Simulation summary

Compound & Space group & System & Theory & Remark & Computed E$_{gap}$ [eV] & observed \\
\hline
CrPd$_4$ & #87 & - & DFT-HSE06 & not the ground state & 0.00 & - \\
SrCaAu$_2$Zn & #44 & - & r2SCAN+rVV10 & - & 0.00 & - \\
LiScPb2O6 & R3 & -0.8% uniaxial strain along [11-20] & DFT-r2SCAN & - & 1.51 & - \\
BaSrPdGa & #160 & under 4 GPa pressure & DFT (LDA) & - & 0.00 & - \\
InB$_4$NAs$_4$ & #160 & biaxial ε$_∥$ = +2.4%, (10$\bar{1}$0) plane & DFT-HSE06 & - & 0.63 & - \\
Ag$_3$TiF$_7$ & #160 & under uniaxial strain of -2% in the [11$\bar{2}$0] direction & HSE12s & - & 3.81 & - \\
YNbSi & #129 & - & PBEsol+DMFT & - & 0.00 & - \\
LiInSSe & #24 & under uniaxial strain of +3% in the [100] direction & optB86b-vdW & - & 1.85 & - \\
CsLi2Sb & R-3m & - & r2SCAN+D3(BJ) & - & 0.93 & - \\
ordered Cd$_{0.25}$Zn$_{0.75}$O & #115 & - & GW (G0W0@r2SCAN) & - & 1.55 & Cd0.25Zn0.75O (alloy, P63mc): band gap 2.46 eV (film, near-band-edge luminescence) \\
18R-zinc(II) sulfide & - & - & DFT-HSE06 & - & 3.50 & ZnS (phase not stated): band gap 3.54 eV (bulk) \\
IrO3 & P6322 & - & SCAN & - & 0.00 & - \\
Ga$_2$Al$_2$B$_3$P$_7$ & #119 & - & r2SCAN+D3(BJ)-ATM & - & 0.97 & - \\
BaAu$_2$SiTe$_3$Se & #1 & uniaxially strained by +1.6% along [100], zero transverse strain & evGW0@r2SCAN & - & 1.75 & - \\
Sr4Se3Te & I4/mmm & - & DFT (LDA) & - & 1.93 & - \\
AuAg4In & P2/m & - & DFT-PBEsol & - & 0.00 & - \\
RhAl & P4/mmm & - & SOGGA & - & 0.00 & - \\
In$_6$NP$_2$As$_3$ & #156 & biaxial ε$_∥$ = +2%, (0001) plane & LC-ωPBE & - & 3.95 & - \\
HfTa$_2$Pt$_2$S$_{10}$ & #12 & biaxial ε$_∥$ = +0.75%, (100) plane & r2SCAN+D3(BJ) & - & 0.00 & - \\
W$_5$Ru$_3$ & #123 & - & DFT-HSE06 & - & 0.00 & - \\
Zn$_6$S$_3$Se$_2$Te & #156 & - & DFT-HSE06 & - & 1.24 & - \\
Al$_3$B$_2$As$_5$ & #160 & biaxial ε$_∥$ = -1.2%, (10$\bar{1}$0) plane & DFT-PBEsol & - & 0.35 & - \\
Ti$_2$LiSb$_3$ & #115 & - & LAK & - & 0.00 & - \\
ZnHg3Se4 & I-42m & - & DFT-HSE06 & - & 0.36 & - \\